Task: estimate the TM result for Ta2NbAsN2 (space group Amm2).
Answer: V/N 12.8 Å^3/atom

When unstrained GaN (P63mc) is measured, the volume is 11.52 Å³/atom (diffraction).
Q: What does PET-MAD-S 1.6 (machine-learned potential) give for wurtzite GaN (space group P63mc) (uniaxially strained by +1.2% along [1-100])?
A: The V/N is 11.4 Å^3/atom.

Task: estimate the DFT (PBEsol) result for ordered Hf0.75Zr0.25O2 (space group P-43m).
Answer: V/N 10.9 Å^3/atom

Task: estimate the PET-OMat-S (machine-learned potential) result for Cu2SnS2Se (space group Cmc21).
Answer: V/N 21.6 Å^3/atom

Task: estimate the BEEF-vdW result for CsKAgSb (space group P21/m) ((001) plane strained biaxially by -2.4%).
Answer: V/N 39.9 Å^3/atom

Task: estimate the PET-OMAD-S (machine-learned potential) result for Al2B3P4Sb (space group R3m).
Answer: V/N 16.2 Å^3/atom

In experiments on unstrained TiCr2 (P63/mmc), the volume is 14.05 Å³/atom (diffraction).
Task: estimate the HSE06 hybrid DFT result for α-TiCr2 ((001) plane strained biaxially by -1.5%).
Answer: V/N 12.8 Å^3/atom

Q: What does rVV10 give for TiSnTe4 (space group P3m1)?
A: The V/N is 31.2 Å^3/atom.

Q: What does r²SCAN+SOC give for CaIn2SnO6 (space group R3)?
A: The V/N is 13.0 Å^3/atom.

Q: What does rigid-ion Morse (force field) give for ordered Mg0.5Zn0.5O (space group P4/nmm) (at 4 GPa)?
A: The V/N is 9.1 Å^3/atom.

Task: estimate the DFT (PBEsol) result for TiNbSi3C5 (space group P3m1).
Answer: V/N 11.6 Å^3/atom

Q: What does PET-OMAD-S (machine-learned potential) give for SrSn4Se5 (space group Immm) (uniaxially strained by -3% along [010])?
A: The V/N is 26.5 Å^3/atom.